Calculations on hydroxyl topaz (Al2SiO4(OH)2) (space group No. 62) with MS2 yield an elastic constant C33 of 287 GPa, an elastic constant C44 of 115 GPa and an elastic constant C66 of 101 GPa.
With HSEsol, we obtain for neighborite (sodium magnesium fluoride) an elastic constant C33 of 130 GPa, an elastic constant C44 of 41.9 GPa and an elastic constant C66 of 47.4 GPa.
Calculations on chalcopyrite copper gallium telluride with r2SCANh yield an elastic constant C33 of 80.1 GPa, an elastic constant C44 of 38.5 GPa and an elastic constant C66 of 38.3 GPa.
Calculations on rock-salt ytterbium monosulfide (space group No. 225) with revPBE yield an elastic constant C33 of 142 GPa, an elastic constant C44 of 36.7 GPa and an elastic constant C66 of 36.7 GPa.
With r2SCAN+D4, we obtain for stibnite Sb2S3 (space group Pnma) an elastic constant C33 of 42.0 GPa, an elastic constant C44 of 31.0 GPa and an elastic constant C66 of 8.3 GPa.
Calculations on HgIn2Te4 (space group I-42m) with r²SCAN yield an elastic constant C33 of 36.5 GPa, an elastic constant C44 of 17.6 GPa and an elastic constant C66 of 24.7 GPa. As measured, it has a C33 of 44.7 GPa (defect stannite, single crystal, 77 K or room temperature, ultrasonic pulse superposition), a C44 of 21.4 GPa (defect stannite, single crystal, 77 K or room temperature, ultrasonic pulse superposition) and a C66 of 24.1 GPa (defect stannite, single crystal, ultrasonic pulse superposition).
Calculations on CsH2PO4 (space group P21/m) with rev-vdW-DF2 yield an elastic constant C33 of 39.6 GPa, an elastic constant C44 of 10.3 GPa and an elastic constant C66 of 9.5 GPa.
With PBEsol, we obtain for cubic gallium antimonide an elastic constant C33 of 80.8 GPa, an elastic constant C44 of 39.9 GPa and an elastic constant C66 of 39.9 GPa. In experiments on it, the C44 is 43.25 GPa (zincblende, single crystal, 298 K).
With r2SCAN+D3, we obtain for ε-FeSi (space group P213) an elastic constant C33 of 468 GPa, an elastic constant C44 of 186 GPa and an elastic constant C66 of 186 GPa. When it is measured, the C44 is 125.2 GPa (single crystal, 300 K).
With PBE0, we obtain for B2 TmCd an elastic constant C33 of 88.4 GPa, an elastic constant C44 of 56.0 GPa and an elastic constant C66 of 56.0 GPa.
With RPBE, we obtain for cubic potassium manganese trifluoride an elastic constant C33 of 83.4 GPa, an elastic constant C44 of 23.3 GPa and an elastic constant C66 of 23.3 GPa. Experimentally, it has a C44 of 25.6 GPa (cubic, single crystal, Brillouin scattering).
With revPBE+D3, we obtain for cubic CABB an elastic constant C33 of 38.1 GPa, an elastic constant C44 of 7.5 GPa and an elastic constant C66 of 7.5 GPa. In the lab, it shows a C44 of 10.1 GPa (single crystal, 293 K, Brillouin light scattering).
Calculations on calcium fluoride phosphate (space group No. 176) with revTPSS yield an elastic constant C33 of 178 GPa, an elastic constant C44 of 37.1 GPa and an elastic constant C66 of 49.0 GPa. Measurements on Ca5(PO4)3F (P63/m) find a C33 of 180.5 GPa (fluorapatite, single crystal, 298 K, natural crystal, ultrasonic pulse superposition), a C44 of 42.5 GPa (fluoroapatite, single crystal) and a C66 of 50.87 GPa (fluorapatite, single crystal, 298 K, natural Durango crystal, adiabatic, ultrasonic pulse superposition).
Calculations on face-centered cubic elemental silver with vdW-DF3-opt2 yield an elastic constant C33 of 128 GPa, an elastic constant C44 of 47.1 GPa and an elastic constant C66 of 47.1 GPa. Measurements on Ag (Fm-3m) find a C44 of 45.4 GPa (fcc, single crystal, 298 K, adiabatic).
Calculations on ScF3 (space group Pm-3m) with RPBE yield an elastic constant C33 of 211 GPa, an elastic constant C44 of 19.0 GPa and an elastic constant C66 of 19.0 GPa.
Calculations on matlockite-type SrClF (space group P4/nmm) with revPBE+D3 yield an elastic constant C33 of 74.0 GPa, an elastic constant C44 of 25.7 GPa and an elastic constant C66 of 29.0 GPa. Measurements on it find a C33 of 76.8 GPa (ultrasonic and Brillouin scattering), a C44 of 28.7 GPa (ultrasonic and Brillouin scattering) and a C66 of 31.5 GPa (ultrasonic and Brillouin scattering).
Calculations on forsterite (magnesium orthosilicate) (space group No. 62) with optB88-vdW yield an elastic constant C33 of 316 GPa, an elastic constant C44 of 78.2 GPa and an elastic constant C66 of 65.0 GPa.
With BLYP, we obtain for MnP-type nickel monosilicide (space group No. 62) an elastic constant C33 of 192 GPa, an elastic constant C44 of 78.7 GPa and an elastic constant C66 of 95.5 GPa.
Calculations on YAG (yttrium aluminum garnet) (space group No. 230) with vdW-DF2 yield an elastic constant C33 of 292 GPa, an elastic constant C44 of 105 GPa and an elastic constant C66 of 105 GPa. When it is measured, the C44 is 115 GPa (ultrasonic velocities).
With RPBE, we obtain for o-Fe7C3 (space group No. 62) an elastic constant C33 of 385 GPa, an elastic constant C44 of 101 GPa and an elastic constant C66 of 48.6 GPa.
Calculations on fcc rhodium metal with PBE yield an elastic constant C33 of 412 GPa, an elastic constant C44 of 184 GPa and an elastic constant C66 of 184 GPa. In experiments on it, the C44 is 184.1 GPa (single crystal, 300 K).
With LDA, we obtain for Nb2SnC MAX phase (space group P63/mmc) an elastic constant C33 of 288 GPa, an elastic constant C44 of 116 GPa and an elastic constant C66 of 87.9 GPa.
Calculations on trichromium silicide (space group No. 223) with LAK yield an elastic constant C33 of 273 GPa, an elastic constant C44 of 120 GPa and an elastic constant C66 of 120 GPa. In the lab, it shows a C44 of 128.7 GPa (single crystal, ultrasonic wave speeds).
Calculations on rhombohedral B4C (space group R-3m) with BLYP yield an elastic constant C33 of 519 GPa, an elastic constant C44 of 155 GPa and an elastic constant C66 of 200 GPa.